Simulation summary

Within r²SCAN+U+rVV10, Mn<sub>3</sub>WO<sub>6</sub> (R-3) is found to have a modulus of rigidity (G) of 49 GPa and a Young's modulus of elasticity of 131 GPa. Sc<sub>4</sub>Se<sub>3</sub>S (Pm-3m) was studied in r²SCAN, where its V/N equals 19.7 A^3/atom. Within r²SCAN, the (11-20) surface of SrAg4Cd (P-6m2) is found to have a surface formation energy of 0.81 J m-2. Within r²SCAN, a (10-1)-oriented HgIn<sub>4</sub>Te<sub>3</sub> surface (C2/m) (remark: perhaps lowered by a distortion) is found to have a surface formation energy of 0.23 J m-2. a (100)-oriented Sr<sub>4</sub>V<sub>4</sub>O<sub>11</sub> surface (Pm) was studied in r²SCAN, where its surface formation energy equals 1.09 J m-2. Within r²SCAN, rock-salt TiC (Fm-3m) is found to have a V/N of 10.1 A^3/atom. Experimentally, TiC (Fm-3m) has a volume of 10.13 Å³/atom (diffraction). Within r²SCAN+rVV10, a (210)-oriented AgCdSb surface (F-43m) is found to have a surface formation energy of 0.74 J m-2. LiMnHfSe4 (Imma) (temperature: 300, mass of: Hf, mass: 54.9) was studied in Boltzmann equation in r²SCAN, with Hf's mass set to 54.9 (remark: without scattering by spins), where its directionally averaged κ<sub>L</sub> at 300 K from the r2SCAN phonon BTE with one element's mass altered equals 2.13 W/m-K, its lattice thermal conductivity along the most conductive direction at 300 K (BTE, r2SCAN, atomic mass of one element changed) equals 3.13 W/m-K, its minimum over directions of the lattice thermal conductivity κ<sub>l</sub> at 300 K from r2SCAN Boltzmann transport with mass substitution on one element equals 1.45 W/m-K, its κ<sub>L</sub>,max/κ<sub>L</sub>,min at 300 K (r²SCAN, BTE, mass of one element modified) equals 2.16, its r2SCAN BTE isotope-pure κ<sub>ph</sub> at T = 300 K, averaged over directions, with one element assigned a different mass equals 2.15 W/m-K and its lattice thermal conductivity along the a axis at 300 K from the Boltzmann transport equation in r2SCAN with the atomic mass of one element changed equals 1.81 W/m-K. Within PBEsol, a (102)-oriented ThMg surface (P4/nmm) is found to have a surface formation energy of 1.03 J m-2. Ta<sub>3</sub>Sn (Pm-3n) was studied in PBEsol with the coupling to phonons, with spin-orbit coupling, where its Sommerfeld constant γ calculated with spin-orbit interaction equals 54.47 mJ/(mol K²). MgZnSeS (P3m1) was studied in HSE06, where its theoretical smallest direct band-gap energy E<sub>g</sub>,dir equals 3.05 eV, its crystal density equals 3.62 g/cm³ and its energy relative to the most stable decomposition products equals 19 meV atom⁻¹. ZrNbPt<sub>6</sub> (P4/mmm) was studied in PBEsol, where its V/N equals 15.7 A^3/atom.